Calculated properties

Formula  Symmetry  Case  Theory  Result  experimental value
orthorhombic Sr2CrZn4Ge  Cmcm  -  PBE  volume 22.2 Å³ per atom  -
cubic Sr2InNbO6  Fm-3m  on the lattice of Sr2InVO6  r2SCAN  computed smallest direct gap 4.521 eV  -
cubic perovskite cesium lead tribromide  -  -  PET-OMAD-S (machine-learned potential)  volume 40.5 Å³ per atom  volume = 40.45 Å³/atom (diffraction)
cubic LiAg7  Fm-3m  -  PBEsol  formation energy -0.07 eV per atom  -